DFT results

r2SCAN predicts that antifluorite Mg2Sn (Fm-3m) has a volume of 25.6 Å³ per atom. As measured, it has a volume of 25.73 Å³/atom (diffraction).

PBEsol gives rhombohedral V3NiSi4 (R3) a volume of 12.5 Å³ per atom.

r2SCAN gives trigonal Nb5Mn5Si6 (P31m) (remark: doubtful) a volume of 14.7 Å³ per atom.

MACE-MPA-0 (machine-learned potential) gives rhombohedral Sc2Hf3C4N (R3m) a volume of 12.6 Å³ per atom.